| Formula | Space group | System | Functional | Result | lab value |
|---|---|---|---|---|---|
| LaSH | P6₃/mmc | - | HSE06 hybrid DFT | calculated Eg (direct) 3.145 eV; hole effective mass mh* harmonically averaged over directions 0.606 m₀ | - |
| AlGa₂B₂N₅ | Cm | - | r2SCAN meta-GGA | calculated Eg (direct) 3.115 eV | - |
| AlLuMgO₄ | Imma | -1% uniaxial strain parallel to [010] | HSE06 hybrid DFT | calculated Eg (direct) 5.104 eV | - |
| SrLaZnNbO6 | P1 | on the lattice of BaLaZnNbO6 | r2SCAN meta-GGA | calculated Eg (direct) 3.789 eV | - |
| ordered AlP₀.₂₅As₀.₅Sb₀.₂₅ | I4̄ | at the lattice parameters of Ga₄PAs₂Sb | DFT (PBEsol) | calculated Eg (direct) 1.000 eV | - |
| SnGe₄Si | Imm2 | under 3 GPa | r2SCAN meta-GGA | calculated Eg (direct) 0.343 eV | - |
| ZrBi₂CaO₆ | R3 | under 6 GPa | v2-sregTM | calculated Eg (direct) 3.321 eV | - |
| BaSn3O4 | P-62c | - | DFT (PBEsol) | calculated Eg (direct) 1.742 eV | - |
| MoO₂ | R3m | - | rMGGAC | calculated Eg (direct) 1.662 eV | - |
| CaHfN2 | R-3m | - | TASK | calculated Eg (direct) 2.261 eV | - |
| Rb₂SCl₄IBr | I4 | at the lattice parameters of K₂SCl₄IBr | Hartree-Fock | calculated Eg (direct) 7.454 eV | - |
| HgO2 | Pa-3 | at 15 GPa | HSE06 hybrid DFT | calculated Eg (direct) 1.190 eV | - |
| BiSr₂SbO₆ | R3̄ | under 4 GPa | WC | calculated Eg (direct) 2.972 eV | - |
| Ba2LaTaS6 | R-3 | - | evGW@r²SCAN | calculated Eg (direct) 2.527 eV | - |
| BaAuO2 | C2/m | on the lattice of CaAuO2 | HSE06 hybrid DFT | calculated Eg (direct) 3.193 eV | - |
| Li₃SbSe₃S | Cm | - | GW (G₀W₀@HSE06) | calculated Eg (direct) 3.579 eV | - |
| ZrGeO₄ | I4₁/amd | +1% (001) biaxial strain, out-of-plane dimension fixed | optB88-vdW | calculated Eg (direct) 3.672 eV | - |
| MgSrGe | Pnma | - | r2SCAN meta-GGA | calculated Eg (direct) 0.319 eV | - |
| TeOF2 | Pca21 | - | DD-r²SCANH+SOC | calculated Eg (direct) 5.482 eV | - |
| MgHgSe2 | I-42d | - | SCAN0 | calculated Eg (direct) 2.423 eV | - |
| AgNCO | P2₁/m | - | GLLB-SC | calculated Eg (direct) 5.021 eV | - |
| Cs3RbCu2P2 | Pm | -3.6% biaxial strain in the (100) plane, other dimensions held | DD-RSH-CAM | calculated Eg (direct) 2.169 eV | - |
| ordered GaTe₀.₅Se₀.₅ | R3m | - | HSEsol | calculated Eg (direct) 1.088 eV | GaTe0.5Se0.5 (alloy, monoclinic, C2/m): band gap = 1.8 eV (nanostructure, photoluminescence) |
| GaAl3N3P | Amm2 | -1.5% uniaxial strain along [010], other dimensions held | HSE06 hybrid DFT | calculated Eg (direct) 0.480 eV | - |